| Compound | Symmetry | Case | Method | Average volume per atom [A^3/atom] | lab value |
|---|---|---|---|---|---|
| MnP-type nickel germanide | - | - | PET-OMAD-S (machine-learned potential) | 13.1 | volume 13.40 Å³/atom (diffraction) |
| Tl6WO12 | R-3 | - | DFT (r2SCAN) | 13.7 | - |
| BaMgO<sub>2</sub> | P4/nmm, no. 129 | - | rigid-ion Morse (force field) | 15.2 | - |
| FeCo<sub>4</sub>Ni<sub>8</sub> | C2/m, no. 12 | external pressure of 4 GPa | DFT-PBEsol | 10.3 | - |